With DFT-r2SCAN, we obtain for Fe2Co3Si (space group Cmmm) a V/N of 11.2 Å³/atom.
Calculations on C16 Zr2Ni (space group I4/mcm, tetragonal) with DFT-r2SCAN yield a heat of formation of -0.30 eV/atom. Experimentally, Zr2Ni (I4/mcm) has a formation enthalpy of -112 kJ/mol (powder, calorimetry).
Calculations on Sc4Hf3O12 (space group P-1, triclinic) with DFT-r2SCAN yield a V/N of 11.6 Å³/atom.
With DFT-r2SCAN, we obtain for Mn2Pd3Sn (space group C2/m, monoclinic) a calculated density of 9.56 g/cm3, an energy above the lowest-energy combination of other phases of 25 meV/atom, a cohesive energy of 4.18 eV/atom and a Fermi-level density of states of 0.31 per eV per atom.
With the RPA on the volume (on r²SCAN's orbitals), we obtain for Nb7Ru6B8 (space group P6/m, hexagonal) a volume in the random-phase approximation of 11.71 Å³/atom.
With DFT-r2SCAN, we obtain for LaRuSi2 (space group P21/m, monoclinic) an energy of decomposition with release of solid lanthanum of 1.83 eV per La atom.
With G0W0@r²SCAN (with r²SCAN's spin-orbit coupling added), we obtain for Ba2HgTeO6 (space group C2/m, monoclinic) a smallest direct bandgap in single-shot GW (G₀W₀) with spin–orbit effects of 2.84 eV and a calculated energy difference between the lowest direct and fundamental quasiparticle gaps (G₀W₀ including spin–orbit coupling) of 0.41 eV.
Calculations on La2GdO3 (space group P-3m1, trigonal) with DFT-r2SCAN yield a net magnetic moment μ of 0.00 Bohr magnetons per atom.
Calculations on sulvanite Cu3NbTe4 (space group P-43m) with r²SCAN+rVV10 yield a heat of formation of -0.33 eV/atom.
Calculations on Ti2S3 (space group C2/m, monoclinic) with DFT-r2SCAN yield a calculated density of 3.65 g/cm3, an energy above the lowest-energy combination of other phases of 22 meV/atom, a cohesive energy of 5.27 eV/atom and a Fermi-level density of states of 0.51 per eV per atom. When Ti2S3 (phase not stated) is measured, the density is 3.673 g/cm³ (298 K).
With PBEsol+DMFT at 600 K with a fixed double counting, paramagnetic, we obtain for Ti2Sn (space group P63/mmc, hexagonal) a calculated paramagnetic-phase band gap from dynamical mean-field theory of 0.0 eV.
Calculations on LaSi (space group Cmcm, orthorhombic) with DFT-r2SCAN yield a modulus of elasticity in shear of 45 GPa and a Young's modulus of elasticity of 110 GPa.